Calculated properties

[DFT (PBEsol)] cubic ordered BeTe0.25Se0.75 [P-43m, no. 215]: lowest zone-center optical phonon frequency (negative if imaginary) = 116.0 cm-1, relative permittivity εr (electronic contribution, averaged over directions) = 6.535, n∞ (orientational average) = 2.556, double refraction (ne − no) = 0.000
[PBE+D3(BJ)] monoclinic W2MoS3Se3 [Cm, no. 8]: average volume per atom = 19 Å^3/atom
[PBEsol0] trigonal ordered Mg0.5Zn0.5Se [P3m1, no. 156]: theoretical electronic band gap = 3.2 eV
[DFT (PBEsol)] ZrCo6Ge6 [P6/mmm]: average volume per atom = 13 Å^3/atom; vs experiment: volume 13.32 Å³/atom (diffraction)